Simulation summary

Formula, Space group, System, lab value, Theory, Calculated band gap [eV]
CuBaSO, No. 47, +1.5% uniaxial strain parallel to [001], -, HSE06, 0.0
Sr3BaSeTe3, No. 38, ε_biax = -1% in the (010) plane, -, HSE06, 2.4
wurtzite lithium bromide, -, 4.5 GPa, "LiBr (NaCl structure, Fm-3m) at ambient pressure: band gap = 7.6 eV", HSE06@PBE, 6.5
Ga2Sr3As4, No. 15, ε_biax = -0.8% in the (100) plane, -, HSE06, 1.4
copper germanium selenide, No. 36, ε_biax = -0.5% in the (010) plane, unstrained Cu2GeSe3 (Imm2): band gap = 0.78 eV, N12-SX, 0.9
Ga4N2PSb, No. 8, -, -, vdW-DF-cx, 0.0
Mo3W2Ta, No. 139, -, -, r2SCAN, 0.0
Pb3SnSTe3, No. 156, -, -, HSE06, 1.0
BeAs2, No. 15, 16 GPa, -, revTPSS, 0.3
AlB2-type chromium diboride, -, ε_biax = +1.5% in the (0001) plane, "unstrained CrB2 (P6/mmm): band gap = 0 eV (a metal, no gap)", r2SCAN, 0.0
NbLiS2, No. 187, -, -, vdW-DF-C09, 0.5
Pt2Hf2S3Se5, No. 156, 8 GPa, -, HSE06+D3(BJ), 0.0
Sc3MgSe, No. 65, -, -, PBEsol, 0.0
MnMg6As2, No. 189, +1.5% uniaxial strain parallel to [0001], -, HSE12s, 0.0
GaIn3Se4, No. 156, -0.8% uniaxial strain parallel to [11-20], -, rev-vdW-DF2, 0.2
AuIn, Pnma, +1.2% uniaxial strain along [100], "unstrained AuIn (phase not stated): band gap = 0 eV (a metal, no gap)", PBEsol, 0.0
SnAu2Cl8, P-1, -, -, r²SCAN+D3(BJ), 0.6
SnBi2TeSe4, No. 1, -, -, evGW0@r²SCAN, 1.3
MoNb2O8, No. 35, 7.5 GPa, -, evGW@r²SCAN, 3.0
wurtzite-derived Mg2PN3, -, -1.2% uniaxial strain parallel to [010], "unstrained Mg2PN3 (Cmc21): band gap = 5.3 eV (powder, N K-edge X-ray emission and absorption spectroscopy)", r2SCAN, 4.4
Sn2PtLaSi, No. 107, in the LaPtGe2Si lattice, -, HSE06, 0.0
Pt3Ta, No. 59, -, -, HSE06, 0.0
Mg3Hg5S8, R3m, at 3 GPa, -, r2SCAN, 0.7
N, C2/m, at 2 GPa, "N2 (Pa-3): optical gap = 8.5 eV (film, 6 K, VUV absorption)", HSE06+D3, 9.0